{"compound": "Cd₂SSe", "space_group": "R3m", "method": "HSE06", "calculated smallest direct gap [eV]": 1.708}
{"compound": "AlGaAs₂", "space_group": "P3m1", "system": "(0001) plane strained biaxially by +2%", "method": "GW (G₀W₀@PBE)", "calculated smallest direct gap [eV]": 1.117}
{"compound": "KCsTeCl₆", "space_group": "F4̄3m", "system": "(111) plane strained biaxially by +1.5%", "method": "HSE06", "calculated smallest direct gap [eV]": 3.663}
{"compound": "SnSi₅Ge₆", "space_group": "Pm", "system": "-1.6% uniaxial deformation along [100]", "method": "GFN1-xTB (tight binding)", "calculated smallest direct gap [eV]": 0.389}
{"compound": "MgZn3O4", "space_group": "P3m1", "method": "PBE", "calculated smallest direct gap [eV]": 1.323, "expt.": "Mg0.25Zn0.75O (alloy, wurtzite, P63mc): band gap 3.8 eV (film, 300 K, optical absorption)"}
{"compound": "ZnCdMg₂O₄", "space_group": "P3m1", "system": "sheared by +2.25% between the [11̄00] and [0001] axes", "method": "PBE", "calculated smallest direct gap [eV]": 1.029}
{"compound": "kyanite (Al2SiO5)", "space_group": "P-1", "method": "HSE06", "calculated smallest direct gap [eV]": 7.869, "expt.": "band gap 9.4 eV (kyanite, 300 K, normal-incidence specular reflectance)"}
{"compound": "Janus SnSSe", "space_group": "P3m1", "method": "optB88-vdW", "calculated smallest direct gap [eV]": 0.702}
{"compound": "ZrTiO4", "space_group": "P-4m2", "method": "PBEsol0", "calculated smallest direct gap [eV]": 4.728, "expt.": "ZrTiO4 (alloy, Pbcn): band gap 3.65 eV (diffuse reflectance at room temperature)"}
{"compound": "CdSnSTe", "space_group": "P3m1", "method": "PBEsol", "calculated smallest direct gap [eV]": 0.833}
{"compound": "Pb3ZrTi2O9", "space_group": "Pmm2", "system": "-4.5% biaxial strain in the (010) plane", "method": "HSE06", "calculated smallest direct gap [eV]": 3.527}
{"compound": "HfZrBa₂O₆", "space_group": "P4/mmm", "method": "vdW-DF-C09", "calculated smallest direct gap [eV]": 3.411}